DFT results

Task: estimate the PBEsol result for O₁₀Sr₄Ti₃ (I4/mmm, no. 139) (pressure: 6 GPa).
Answer: cell volume per atom 12 Å3/atom

Task: estimate the PBEsol result for Co₂NiPd (P2₁/m, no. 11).
Answer: cell volume per atom 12 Å3/atom

Q: What does PBEsol give for Fe₅Ni₃ (I4/mmm, no. 139)?
A: The cell volume per atom is 11 Å3/atom.

Task: estimate the r2SCAN result for Hg5Se3Te2 (Imm2) (at 1 GPa).
Answer: cell volume per atom 31 Å3/atom

Task: estimate the PET-OMat-S (machine-learned potential) result for CrFeSi₂ (Fm3̄m, no. 225).
Answer: cell volume per atom 11 Å3/atom

As measured, C2H5NO2 (P32) at ambient pressure has a volume of 7.80 Å³/atom (173 K, diffraction).
Task: estimate the rVV10 result for γ-glycine (C₂H₅NO₂) (pressure: 2 GPa).
Answer: cell volume per atom 7 Å3/atom

Task: estimate the PBEsol result for BiTe₃Y₄ (Pmmm, no. 47).
Answer: cell volume per atom 29 Å3/atom

Q: What does PBEsol give for hexagonal Ge₃Mn₅?
A: The cell volume per atom is 13 Å3/atom.

Q: What does SevenNet-l3i5 (machine-learned potential) give for AsHg₂Sb₃Sn₂ (P1, no. 1)?
A: The cell volume per atom is 34 Å3/atom.

In the lab, unstrained C14H8Hg2I4S6 (P-1) shows a volume of 17.91 Å³/atom (100 K, diffraction).
Q: What does rVV10 give for C₁₄H₈Hg₂I₄S₆ (P1̄, no. 2) (+0.75% (001) biaxial strain)?
A: The cell volume per atom is 18 Å3/atom.

Q: What does optB88-vdW give for C8H4As2 (P21/c) (at 4 GPa)?
A: The cell volume per atom is 12 Å3/atom.

Q: What does r2SCAN give for WCo4Al3 (I4/mmm)?
A: The cell volume per atom is 12 Å3/atom.

Task: estimate the N12 result for AsGaIn₅Sb₅ (P3m1, no. 156) (+1.5% (0001) biaxial strain).
Answer: cell volume per atom 33 Å3/atom

Q: What does PBEsol give for PdPt₂RuSi₄ (Pm, no. 6)?
A: The cell volume per atom is 14 Å3/atom.

Q: What does PBEsol give for PbSe₇TeZn₇ (P3m1, no. 156)?
A: The cell volume per atom is 25 Å3/atom.

When unstrained CoIn3 (P42/mnm) is measured, the volume is 20.70 Å³/atom (diffraction).
Q: What does PET-OMat-S (machine-learned potential) give for CoIn3 (P42/mnm) (+1.5% uniaxial strain along [110])?
A: The cell volume per atom is 21 Å3/atom.

Q: What does PBEsol give for Ge3Si4C3 (R3m) (+1.5% uniaxial strain along [11-20])?
A: The cell volume per atom is 15 Å3/atom.

Q: What does PBEsol give for H₂La₂STe (P3̄m1, no. 164) (under uniaxial strain of +3% in the [11̄00] direction)?
A: The cell volume per atom is 20 Å3/atom.

Q: What does r2SCAN+rVV10 give for CrAs2Se6 (R3) (+0.8% biaxial strain in the (0001) plane)?
A: The cell volume per atom is 26 Å3/atom.

Q: What does r2SCAN give for CdMgO₆Zn₄ (P3m1, no. 156)?
A: The cell volume per atom is 13 Å3/atom.

Task: estimate the LDA result for La2Zn5Al3 (P-4m2).
Answer: cell volume per atom 19 Å3/atom

Q: What does PBEsol give for GaNOZn (Pca2₁, no. 29) (under uniaxial strain of -3% in the [100] direction)?
A: The cell volume per atom is 11 Å3/atom.

Q: What does MS-B86bl give for GeIn₃N (Pm3̄m, no. 221) (pressure: 12 GPa)?
A: The cell volume per atom is 18 Å3/atom.

When HgO (Imm2) is measured, the volume is 16.13 Å³/atom (diffraction).
Q: What does rev-vdW-DF2 give for tetragonal mercury(II) oxide?
A: The cell volume per atom is 15 Å3/atom.